crystal, symmetry, case, theory, theoretical band gap [eV], expt.
LiZrIrSn, F-43m, start: HSE06, GW (G₀W₀@HSE06), 2.06, -
BiBO3, Cc, -, HSE06, 4.69, -
NbSeBr, Imm2, -, r2SCAN+rVV10, 0.24, -
MnBr2, P-31m, -, r²SCAN, 2.45, "MnBr2 (P-3m1): band gap = 5.1 eV (film, 2 layers, 1.7 K, scanning tunnelling spectroscopy)"
Li3La3Sb4, I-43d, -, HSE06, 0.61, -
GaVO4, Cmcm, -, HSE06, 4.76, -
phenakite-type Li2BeF4, -, -, r2SCAN0, 11.34, -
Ba4La2SiTe5, P-3m1, -, HSE06, 0.65, -